beta-magnesium dichloride [P3̄m1, No. 164] | HSE06+D3 | computed direct gap Eg^dir: 7.03 eV | theoretical density: 2.46 g/cm3 | energy above the convex hull of competing phases: -1395 meV atom⁻¹ [measured: MgCl2 (R-3m): band gap = 9.2 eV, density = 2.3 g/cm³ (298 K)]
Li₃Ta₂NbIr₃Ga₃ [P3m1, No. 156] | r²SCAN+rVV10 | shear modulus μ: 94 GPa | Young's modulus E: 243 GPa
ScIr3B [Pm-3m] | r²SCAN, with independent particles | thin-film extinction coefficient (k) at λ = 365 nm: 2.97 | film n at 365 nm: 3.62
MgHgZn2Se4 [I-42m] | strained cells' stresses (r²SCAN+rVV10) | longitudinal elastic constant supplied to AMSET: 87 GPa
TlCuHfSe₃ [Cmcm, No. 63], temperature: 300 | r²SCAN+rVV10 | highest principal lattice thermal conductivity (LTC) at 300 K from an r2SCAN phonon BTE calculation: 1.82 W/mK | average LTC at 300 K excluding isotope scattering, from r2SCAN Boltzmann transport calculations: 1.21 W/mK | four-phonon scattering fraction for heat-carrying modes at 300 K from the Boltzmann transport equation with r2SCAN: 17.6 % | κ-weighted median phonon MFP (r2SCAN, BTE, 300 K): 6.0 nm | phononic thermal conductivity κph parallel to the crystallographic a axis at 300 K from the BTE at the r2SCAN level: 1.82 W/mK | κL along b at 300 K (r2SCAN, phonon BTE): 0.53 W/mK
Hf₁₀CuGa₂Sb₅ [Cm, No. 8] | r²SCAN+rVV10 | theoretical density: 12.16 g/cm3 | energy above the convex hull of competing phases: -4 meV atom⁻¹ | cohesive energy: 5.70 eV per atom | total DOS at the Fermi energy: 0.41 per eV per atom
WBO4 [I41/amd], temperature: 300, grain: 20 | Boltzmann equation in r²SCAN+U (remark: without scattering by spins) | Tr(κph)/3 at 300 K from the phonon Boltzmann equation at the r2SCAN+U level: 45.47 W/mK | lowest directional κL at 300 K (r2SCAN+U, phonon BTE): 39.42 W/mK | lattice thermal conductivity anisotropy κ_max/κ_min at 300 K (r2SCAN+U, BTE): 1.46 | orientationally averaged lattice contribution to the thermal conductivity for a crystallite size of 20 nm at 300 K (DFT+U, r2SCAN functional): 8.9 W/mK
CsRb₅BaSi₈O₂₀ [P1, No. 1] | r2SCAN | magnetic moment per atom: 0.00 μB/atom
shandite-type Pd₃Pb₂S₂ | r2SCAN | width of the photon-energy interval showing hyperbolic behaviour: 0.00 eV | C*: 1 | lightness L*: 74 | red–green coordinate a*: 0.00 | b* (yellowness/blueness): -1 | minimum plasma frequency over polarization directions: 1.61 eV
Ag₂In₂Te₃Se [C2, No. 5] | r2SCAN | theoretical density: 5.79 g/cm3 | energy above the convex hull of competing phases: 6 meV atom⁻¹ | cohesive energy: 2.89 eV per atom
Lu2Th3Sn3B [P63/mcm], spin-orbit: if heavy | the Boltzmann equation for a metal (on r²SCAN's electron-phonon coupling, with PBEsol's spin-orbit correction) | resistivity due to electron-phonon scattering at 300 K: 112.40 μΩ·cm | r2SCAN electron-phonon resistivity at 300 K in the lowest-resistivity direction, including any SOC correction: 58.33 μΩ·cm | ratio of worst-direction to best-direction resistivity in r2SCAN, after any SOC correction: 3.59 | electron mean free path at 300 K: 3.3 nm | r2SCAN Drude scattering time τ of electrons at 300 K, including any SOC correction: 11.1 fs | line resistivity at 8 nm linewidth and 300 K (square cross-section, r2SCAN with any spin-orbit coupling correction): 71.5 μΩ·cm
Sc15Ru20In4Ga [P1], (001) surface | r2SCAN | surface energy: 2.13 J/m^2
NiAlSi [P4/nmm, No. 129] | r2SCAN | heat of formation: -0.48 eV per atom
LiScAl₂ [F4̄3m, No. 216] | r²SCAN+rVV10 | cell volume per atom: 16.8 Å³/atom
WBSe₃ [P3̄m1, No. 164] | r²SCAN+rVV10 | cell volume per atom: 18.9 Å³/atom
YCdScO₄ [Pnma, No. 62] | r2SCAN | magnetic moment per atom: 0.00 μB/atom
CuCdAuSiTe₄ [Pc, No. 7] | r²SCAN+rVV10 | phononic thermal conductivity κph parallel to the crystallographic a axis at 300 K from the BTE at the r2SCAN level: 0.51 W/mK | κL along b at 300 K (r2SCAN, phonon BTE): 0.37 W/mK | κL along c at 300 K (r2SCAN-BTE): 0.37 W/mK | κ-weighted median phonon MFP (r2SCAN, BTE, 300 K): 8.1 nm | four-phonon scattering fraction for heat-carrying modes at 300 K from the Boltzmann transport equation with r2SCAN: 29.0 % | highest principal lattice thermal conductivity (LTC) at 300 K from an r2SCAN phonon BTE calculation: 0.51 W/mK
Cu₃In [Pmmn, No. 59] | r²SCAN+rVV10 | theoretical density: 9.31 g/cm3 | energy above the convex hull of competing phases: 24 meV atom⁻¹ | cohesive energy: 3.77 eV per atom | total DOS at the Fermi energy: 0.31 per eV per atom
TlAcO₃ [P2₁/m, No. 11] | r2SCAN | phononic thermal conductivity κph parallel to the crystallographic a axis at 300 K from the BTE at the r2SCAN level: 4.80 W/mK | κL along b at 300 K (r2SCAN, phonon BTE): 6.77 W/mK | κL along c at 300 K (r2SCAN-BTE): 5.59 W/mK | κ-weighted median phonon MFP (r2SCAN, BTE, 300 K): 81.7 nm | average LTC at 300 K excluding isotope scattering, from r2SCAN Boltzmann transport calculations: 5.64 W/mK | four-phonon scattering fraction for heat-carrying modes at 300 K from the Boltzmann transport equation with r2SCAN: 6.4 %
wurtzite gallium(III) phosphide [P6₃mc, No. 186] | r2SCAN | heat of formation: -0.52 eV per atom [measured: GaP (F-43m): formation enthalpy = -103.2 kJ/mol (298 K, tin solution calorimetry)]
Mg8TiSn7N16 [R-3m] | r2SCAN | heat of formation: -0.55 eV per atom
Na₂SnS₂F₂ [R3̄m, No. 166] | r²SCAN with the gap of HSE06, with independent particles | thin-film extinction coefficient (k) at λ = 193 nm: 1.44 | film n at 193 nm: 2.43
AgCuSiTe₃ [Cc, No. 9], temperature: 300, bands: hse06, carriers: holes, doping: 19 | phonons at Γ and the response to a field (r²SCAN) | ε_static as supplied to AMSET: 14.7 | effective polar-optical-phonon (POP) energy: 21 meV
LiScIrP [F-43m] | r2SCAN | magnetic moment per atom: 0.00 μB/atom